At the DFT (r2SCAN) level, the Ga_Al defect (8-fold site) in rhombohedral TiIr2RhAl4 (R-3m, rhombohedral) (1/16 substitution) (remark: not the ground state) shows a density of states within about 0.4 eV of the Fermi energy of 0.448 states/eV per atom, a spin polarization P close to the Fermi level of 56.76 %, a total magnetic moment per cell of 7.181 Bohr magnetons and a largest on-site spin moment of 1.179 Bohr magnetons. According to MACE-MPA-0 (machine-learned potential), CsRb3OBr2 (Immm) has a compression modulus of 13 GPa. At the hybrid DFT (HSE06) level, monoclinic TiMo3 (P21/m, monoclinic) (remark: doubtful: it includes the strain energy of another functional's geometry) shows a heat of formation of -0.1 eV per atom. At the DD-RSH-CAM level, the C_Se defect (site 2 of 3) in wurtz-stannite Cu2CdSiSe4 (1/16 substitution) shows a theoretical energy gap between occupied and unoccupied states of 0.302 eV and a largest on-site spin moment of 0.210 Bohr magnetons. At the DFT-PBEsol level, trigonal silver aluminium sulfide (P3m1, trigonal) shows a stiffness matrix element C44 of 24.21 GPa, a Hill-averaged Poisson ratio of 0.322, a polycrystalline P-wave velocity of 5.426 km s⁻¹, a shear sound speed (polycrystalline) of 2.779 km s⁻¹ and a Debye temperature from elastic constants of 354.3 K. At the hybrid DFT (HSE06) level, the (001) surface of BaSnS3 (Pnma) (21.8 Å film) shows an ionization energy of 5.3 eV. According to r2SCAN+SOC, the K_Ba defect in tetragonal BaPt2Ga2 (I4/mmm, tetragonal) (1/5 substitution) (remark: doubtful: it includes the strain energy of another functional's geometry) has a substitution energy of 1.7 eV. At the DFT-PBEsol level, the N_C[0] defect (next to 6 Mo) in trigonal CrMo3C2N2 (P3m1, trigonal) (32-atom simulation cell) shows a density of states within about 0.4 eV of the Fermi energy of 0.386 states/eV per atom. At the DFT-PBEsol level, the (001) face of tetragonal K2MgH4 (I4/mmm, tetragonal) (13.4 Å thin film) shows an E_vac − E_CBM of 0.7 eV. According to DFT (r2SCAN), the (010) surface of In4NP2As (Cm) (6.0 Å film) has an ionization energy of 5.2 eV. According to r2SCAN+D3(BJ), Li substituting for Hg (site 2 of 2) in CdHgTe2 (P3m1) (1 in 8) has a theoretical largest eigenvalue gap in the neighborhood of the Fermi level of 0.568 eV and a theoretical energy gap between occupied and unoccupied states of 0.000 eV. At the MS-B86bl level, a substitutional vanadium impurity at the In site in cubic Nb3In (Pm-3n, cubic) (V doping level: 12.5%) shows a density of states within about 0.4 eV of the Fermi energy of 1.169 states/eV per atom. At the PET-OMAD-S (machine-learned potential) level, monoclinic ScHf2Zr3N6 (C2/m, monoclinic) shows a Voigt–Reuss–Hill shear modulus of 150.2 GPa, a VRH Young's modulus of 374.4 GPa, a Hill-averaged Poisson ratio of 0.246, a polycrystalline P-wave velocity of 6.992 km s⁻¹, a shear sound speed (polycrystalline) of 4.057 km s⁻¹ and a Debye temperature from elastic constants of 593.5 K. At the DFT-PBEsol level, the (11-20) face of rhombohedral Na2Li2CaBi2 (R-3m, rhombohedral) (7.4 Å thin film) shows a specific surface energy of 0.5 J/m^2. According to r2SCAN+D3(BJ)-ATM, the V_Br[0] defect in rhombohedral RbZn2BO3Br2 (R32, rhombohedral) (36-atom simulation cell) has a theoretical largest eigenvalue gap in the neighborhood of the Fermi level of 2.446 eV and a theoretical energy gap between occupied and unoccupied states of 1.024 eV. Experiment gives undoped RbZn2BO3Br2 (R32) an optical gap of 5.79 eV (UV absorption edge). According to r2SCAN+D3(BJ), the Sc_Zr defect in trigonal Zr2Sn2PtS10 (P-3m1, trigonal) (1/6 substitution) has a lattice parameter along the a axis of 3.639 Å, a length of lattice vector c of 28.28 Å, a mean distance between the dopant and its 6 nearest neighbours of 2.557 Å and a change in average atomic volume of -1.428 %.